DFT results

CrSnSeO4 (P1) by r²SCAN+U+rVV10 => formation energy -1.73 eV/atom
brownmillerite-type Ca₂Fe₂O₅ by r²SCAN+U => formation energy -2.45 eV/atom [experiment: formation enthalpy -2140 kJ/mol (298 K, thermochemical tables)]
W₂Mo₂Mn (Cmme) by r2SCAN => formation energy 0.03 eV/atom
Ag₂TiNbS₄ (P3) by r²SCAN+rVV10 => formation energy -1.03 eV/atom
MgIn₂Ga (R3m) by r2SCAN => formation energy -0.07 eV/atom
Ca2TiReO6 (P21/c) by r2SCAN => formation energy -2.89 eV/atom
V₆OsSi (Pm-3) by r2SCAN => formation energy -0.43 eV/atom
AgAlO₂ (Fmmm) by r2SCAN => formation energy -1.99 eV/atom